ordered Cd₀.₆Hg₀.₄Te (R3m), +1% equibiaxial strain in (100) | Stillinger-Weber (force field) | mean atomic volume: 34 A^3/atom
Sr₂ZrTiO₆ (Amm2) | MACE-MPA-0 (machine-learned potential) | mean atomic volume: 14 A^3/atom
Pt₅SnPb (P4/mmm) | vdW-DF-cx | mean atomic volume: 18 A^3/atom
CaZn₅ (P6/mmm) | DFT (PBE) | mean atomic volume: 18 A^3/atom
ordered Sc₀.₈₇₅In₀.₁₂₅N (C2/m) | DFT (PBE) | mean atomic volume: 12 A^3/atom
β-gallium oxide, -1.5% equibiaxial strain in (010) | MACE-MPA-0 (machine-learned potential) | mean atomic volume: 11 A^3/atom [measured: unstrained Ga2O3 (C2/m): volume = 10.44 Å³/atom (273 K, diffraction)]
TaNbP2 (P-6) | PET-OMAD-S (machine-learned potential) | mean atomic volume: 18 A^3/atom
La₂LuAlO₆ (C2/m), [001] axis strained uniaxially by -0.8% | DFT-LDA | mean atomic volume: 12 A^3/atom
Ge₂Sb₂S₅ (Cm) | MACE-MPA-0 (machine-learned potential) | mean atomic volume: 25 A^3/atom
ScIn₂GaO₆ (R3), -2.4% equibiaxial strain in (0001) | DFT (PBE) | mean atomic volume: 12 A^3/atom
Ba₂TiSnO₆ (Fm3̄m), at a pressure of 4 GPa | PET-OMat-S (machine-learned potential) | mean atomic volume: 14 A^3/atom
hexagonal tungsten mononitride (P6̄m2), -1.5% equibiaxial strain in (0001) | DFT (PBEsol) | mean atomic volume: 10 A^3/atom [measured: unstrained WN (P-6m2): volume = 10.23 Å³/atom (diffraction)]
1T-tantalum disulfide, at a pressure of 2 GPa | r2SCAN+rVV10 | mean atomic volume: 19 A^3/atom [measured: TaS2 (Fmm2) at ambient pressure: volume = 35.06 Å³/atom (diffraction)]
CdCl₂ (cadmium chloride) (R3̄m) | DFT-LDA | mean atomic volume: 23 A^3/atom [measured: volume = 24.94 Å³/atom (diffraction)]
PtSnS (P213) | DFT (PBEsol) | mean atomic volume: 19 A^3/atom
SrPbO3 (Pm-3m) | DFT (PBEsol) | mean atomic volume: 15 A^3/atom [measured: SrPbO3 (Pnma): volume = 14.54 Å³/atom (diffraction)]
PI₃ (phosphorus triiodide) (R3̄) | DFT-LDA (remark: doubtful: this method may have relaxed the cell to another structure than the given one) | mean atomic volume: 33 A^3/atom
PbSi5C6 (P3m1) | DFT (PBE) | mean atomic volume: 12 A^3/atom
GaAlO3 (R3), +2.25% biaxial strain in the (0001) plane | PET-OMat-S (machine-learned potential) | mean atomic volume: 10 A^3/atom
Ti₃AlB (Pm3̄m), [110] axis strained uniaxially by -1.2% | SevenNet-0 (machine-learned potential) | mean atomic volume: 15 A^3/atom
Pt₃NiCu₈ (Pmmm), [100] axis strained uniaxially by +0.75% | DFT (PBEsol) | mean atomic volume: 12 A^3/atom
SnGeSeTe (P4mm) | DFT (PBEsol) | mean atomic volume: 27 A^3/atom
PtCo₃GeSi₃ (Pm), -1.2% equibiaxial strain in (001) | DFT (PBE) | mean atomic volume: 13 A^3/atom
Ti₃W₃SiGe₂ (P6̄2m) | PET-OMat-S (machine-learned potential) | mean atomic volume: 16 A^3/atom
Sc4InN5 (C2/m), -0.5% uniaxial strain along [010] | DFT (PBEsol) | mean atomic volume: 11 A^3/atom
perovskite rubidium manganese fluoride (Pm3̄m), +1% equibiaxial strain in (001) | AM05 | mean atomic volume: 15 A^3/atom
ZrTaNb₂N₄ (P3m1) | DFT-LDA | mean atomic volume: 11 A^3/atom
α-quartz silica (P3₁21), -0.75% equibiaxial strain in (0001) | PET-OMat-S (machine-learned potential) | mean atomic volume: 13 A^3/atom [measured: unstrained SiO2 (P3221): volume = 13.03 Å³/atom (diffraction)]
Sr₂ScTaO₆ (C2/c), +1.5% equibiaxial strain in (001) | r2SCAN+D3(BJ) | mean atomic volume: 13 A^3/atom
ordered W₀.₂₅Mo₀.₇₅N (P6̄m2) | DFT (PBEsol) | mean atomic volume: 10 A^3/atom
BiCoO₂S (Pmm2), at a pressure of 1.5 GPa | rev-vdW-DF2 | mean atomic volume: 15 A^3/atom
α-lithium oxide | DFT (PBE) | mean atomic volume: 8 A^3/atom [measured: volume = 8.23 Å³/atom (diffraction)]